First-principles data

Calculations on Mo2WRh5 [Amm2] with r²SCAN+SOC yield an atomic volume of 14.3 Å³ per atom.
Calculations on In₃AlSe₄ [Pm3̄m] with HSE06 yield a density of states within about 0.4 eV of the Fermi energy of 0.376 states/eV per atom and a maximum phonon frequency at Γ (simulation cell) of 156.2 cm⁻¹.
With rVV10, we obtain for Ni₃ZnY₂ [R3̄m] an atomic volume of 16.6 Å³ per atom.
Calculations on c-indium(III) oxide ((001) biaxial strain, ε = +1.2%) with r²SCAN yield a strain-induced change in total energy of 2.917 meV/atom and a mean in-plane normal stress in the tension-positive convention of 2.943 GPa.
Calculations on Al₂InNAs₂ [I4̄m2] with r²SCAN yield a frequency of the lowest Γ-point optical mode (negative values denote imaginary frequencies) of 63.57 cm⁻¹.
Calculations on Sn₂HfS₃Se₃ [P3m1] with LDA yield a calculated direct gap Eg,dir of 1.139 eV.
With PBEsol, we obtain for cesium tellurite [P321] a frequency of the lowest Γ-point optical mode (negative values denote imaginary frequencies) of 45.11 cm⁻¹, a direction-averaged optical dielectric constant of 3.035, a mean long-wavelength refractive index of 1.742 and a signed birefringence (nε − nω) of -0.041.
Calculations on MnSr₂O₂Cl₂ [I4/mmm] ([001] axis strained uniaxially by -1.6%) with HSE06 yield a calculated band gap Eg of 1.50 eV.
With r²SCAN+rVV10, we obtain for CaY2SnO6 [R3] (+4.5% biaxial strain in the (10-10) plane, other dimensions held) a strain-induced change in total energy of 48.61 meV/atom and a mean in-plane normal stress in the tension-positive convention of 11.48 GPa.
Calculations on Si₅C₃Ge₂ [I4̄m2] with r²SCAN-L yield a density of states within about 0.2 eV of the Fermi energy of 0.152 states/eV per atom.
Calculations on AgK₂NaO₂ [I4/mmm] with HSE12s yield an atomic volume of 21.3 Å³ per atom.
Calculations on Zn₂MgSe₃ [I4̄m2] ((001) biaxial strain, ε = -3%) with PBEsol yield a frequency of the lowest Γ-point optical mode (negative values denote imaginary frequencies) of 59.03 cm⁻¹, a lattice thermal conductivity at 300 K, averaged over x, y and z of 11.04 W/mK, a 300 K lattice thermal conductivity (LTC) transverse to the c axis of 12.51 W/mK and an isotropic average of the lattice thermal conductivity tensor at 300 K in the absence of isotopic disorder of 11.49 W/mK. As measured, unstrained Zn2MgSe3 (alloy, P63mc) has a thermal conductivity of 2.287 W/(m K) (295 K, photopyroelectric calorimetry).
With r²SCAN, we obtain for BiHg₂Ba₄AsSb₂ [Pm] an enthalpy of formation of -0.97 eV atom⁻¹.
With r²SCAN, we obtain for ZnCd₄Se₅ [R3̄m] (keeping the Mg₄ZnSe₅ lattice) an average nearest-neighbor distance of 2.707 Å and a ⟨dNN⟩ (Cd site, 6-fold coordination) of 2.747 Å.
With PBEsol, we obtain for Re₂TiV₉ [Cmmm] a density of states within about 0.4 eV of the Fermi energy of 1.250 states/eV per atom, a G_VRH of 60.37 GPa, a Young's modulus E in the Hill approximation of 166.0 GPa, a maximum phonon frequency at Γ (simulation cell) of 299.2 cm⁻¹, a mixing enthalpy with respect to P4/mmm V₃Re and P4/mmm V₃Ti of -2.781 meV/atom and a VRH Poisson's ratio of 0.375.
Calculations on Y4SiSeS2 [P2/m] with optB88-vdW (remark: doubtful: it includes the strain energy of another functional's geometry) yield an enthalpy of formation of -1.88 eV atom⁻¹.